- CaPb4S5 in I4/m: PET-OMat-S (machine-learned potential) volume 26.4 Å³ per atom
- PdAuIn$_2$ in P$\bar{3}$m1, (0001) biaxial strain, ε = -1.5%: DFT (LDA) volume 20.0 Å³ per atom
- Ta$_2$PtAl$_3$ in R$\bar{3}$m: mBEEF volume 15.1 Å³ per atom
- ScAsSSe$_3$ in P1: r2SCAN0 volume 26.9 Å³ per atom
- LaScNi2Ga2 in P-3m1: SCAN volume 18.1 Å³ per atom
- NaSbW$_2$O$_8$ in I$\bar{4}$: DFT-r2SCAN volume 12.8 Å³ per atom
- VWCN in P3m1, +1.6% strain applied along the [11$\bar{2}$0] axis: DFT-r2SCAN volume 9.7 Å³ per atom
- Ba2AgAuO4 in C2/m: DFT-PBEsol volume 17.4 Å³ per atom
- ZrS2 in R-3m: PET-OMAD-S+D3(BJ) (machine-learned potential) volume 20.9 Å³ per atom
- MgZn$_2$S$_3$ in I$\bar{4}$m2, P = 2 GPa: PBEsol+D3 volume 19.3 Å³ per atom
- Zr2SiPTe2 in P-4m2: HSE06+D3(BJ) volume 20.6 Å³ per atom
- Li2Ca4PNSe2 in I4/mmm: SCAN+rVV10 volume 21.6 Å³ per atom
- Pt$_3$Pd$_6$TlCd$_2$ in C2/m: DFT-PBEsol volume 15.8 Å³ per atom
- CuRh$_2$ in P$\bar{3}$m1: DFT-PBEsol volume 12.9 Å³ per atom
- CaAlSi in Imma: PET-OMAD-S (machine-learned potential) volume 19.0 Å³ per atom
- Y$_2$Zn$_2$Te in P$\bar{6}$m2: r2SCAN+rVV10 volume 24.1 Å³ per atom
- Zn6S2Se3Te in P3m1: Stillinger-Weber (force field) volume 23.0 Å³ per atom
- RbPbSbBr4Cl2 in C2: DFT-HSE06 volume 40.1 Å³ per atom
- MnAu$_4$ in I4/m: DFT-HSE06 volume 17.3 Å³ per atom
- Al$_3$GaC$_2$O$_2$ in Fmm2, -0.8% strain applied along the [010] axis: PET-OMAD-S (machine-learned potential) volume 11.3 Å³ per atom
- AgCuGa$_2$Se$_4$ in I$\bar{4}$, P = 6 GPa: DFT-r2SCAN volume 21.6 Å³ per atom
- sodium tetrachloroindate in I$\bar{4}$: DFT (LDA) volume 27.8 Å³ per atom
- Ba$_2$AuP in Fm$\bar{3}$m, (111) biaxial strain, ε = -0.75%: PBEsol+D3 volume 28.5 Å³ per atom
- In$_2$Al$_2$PBi$_3$ in P3m1: PET-MAD-S 1.6 (machine-learned potential) volume 32.0 Å³ per atom
- Ca$_3$MnCuO$_5$ in Imm2: MS1 volume 12.5 Å³ per atom
- YO$_2$ in Immm: WC volume 13.3 Å³ per atom [expt.: YO2 (P21/c): volume = 17.16 Å³/atom (diffraction)]
- IrNiSi$_4$ in R$\bar{3}$m: DFT-r2SCAN volume 14.2 Å³ per atom
- Na$_2$PbCl$_4$ in Cmmm: PET-OMAD-S (machine-learned potential) volume 27.1 Å³ per atom
- NbZr$_2$CN$_2$ in I4mm: PET-OMAD-S (machine-learned potential) volume 11.6 Å³ per atom
- FrPtH$_2$ in Cmcm: DFT-HSE06 volume 24.1 Å³ per atom
- Zr$_3$IrRh$_2$Zn$_3$ in P$\bar{6}$2m: DFT-HSE06 volume 16.7 Å³ per atom
- TiAlSi in Cmcm: r2SCAN+SOC volume 14.9 Å³ per atom